Computed values

Ni2Ca (#194), (10-10) face, 13.0 Å film / PBEsol / theoretical band-gap energy: 0.00 eV; vs lab value: bulk Ni2Ca (Fd-3m): band gap = 0 eV (a metal, no gap)
orthorhombic barium vanadium trisulfide, (110) face, 17.2 Å film / PBEsol / theoretical band-gap energy: 0.00 eV
HfMoN2 (Pnma), (010) surface, 6.0 Å film / HSE06 / theoretical band-gap energy: 0.00 eV
Mo4VGeSi2 (#140), (101) face, 4.3 Å film / HSEsol / theoretical band-gap energy: 0.00 eV
GaNi4Ta (#12), (100) face, 8.5 Å film / HSE06 / theoretical band-gap energy: 0.00 eV
Sn2Sr5, (001) film, about 8 Å thick, with Pb for the outermost Sn / HSE06 / theoretical band-gap energy: 0.22 eV
AlCo8 (#139), (100) face, 11.1 Å film / HSE06 / theoretical band-gap energy: 0.00 eV
CdCl2-type cadmium dibromide, sheet, 5 layers / HSE06@PBE / theoretical band-gap energy: 3.99 eV; vs lab value: bulk CdBr2 (R-3m): band gap = 4.47 eV
TiCuTlTe3 (#11), (010) face, 7.8 Å film / r²SCAN / theoretical band-gap energy: 0.83 eV
BiSnAu (#216), (110) face, 7.2 Å film / HSE06 / theoretical band-gap energy: 0.00 eV
NbZrNO3 (#4) / PBEsol / theoretical band-gap energy: 2.51 eV
LaYAgAl (P4mm), (110) surface, 5.0 Å film / HSE06 / theoretical band-gap energy: 0.00 eV
Nb3AsP2 (#43), (100) face, 3.6 Å film / HSE06 (remark: doubtful) / theoretical band-gap energy: 0.61 eV
PtCaP (#187), (11-20) face, 4.0 Å film / r²SCAN+D3(BJ)+SOC / theoretical band-gap energy: 0.00 eV
PbFeO3 (#148) / OFR2 / theoretical band-gap energy: 0.00 eV
Ti5PtZn2 (I4/mmm), (100) surface, 3.8 Å film / HISS / theoretical band-gap energy: 0.00 eV